Computed values

With PBEsol, we obtain for AuTe2Cl (Cmcm) (at 1 GPa) a volume of 25.6 Å^3/atom. In the lab, AuTe2Cl (Cmcm) at ambient pressure shows a volume of 26.16 Å³/atom (diffraction). With PET-OMat-S+D3(BJ) (machine-learned potential), we obtain for TlGaSSe (P-6m2) a volume of 25.9 Å^3/atom. Calculations on AgGaMg$_{2}$Se$_{4}$ (Pmn2$_{1}$) with LDA yield a volume of 25.1 Å^3/atom. Calculations on CoNiPdPt (Pmmm) with EAM (force field) yield a volume of 12.9 Å^3/atom. Calculations on N$_{6}$Sc$_{5}$Ti (P-3m1) with PBEsol yield a volume of 10.8 Å^3/atom. Calculations on Ba2FeNbO6 (P4/mmm) (-1.6% biaxial strain in the (110) plane) with PBE yield a volume of 13.7 Å^3/atom. Calculations on Cd$_{2}$SSe (R3m) with PBEsol yield a volume of 26.4 Å^3/atom. Calculations on As$_{7}$Sb (Pm) (under biaxial strain of +1.5% in the (100) plane) with PBE+D3(BJ) yield a volume of 22.4 Å^3/atom.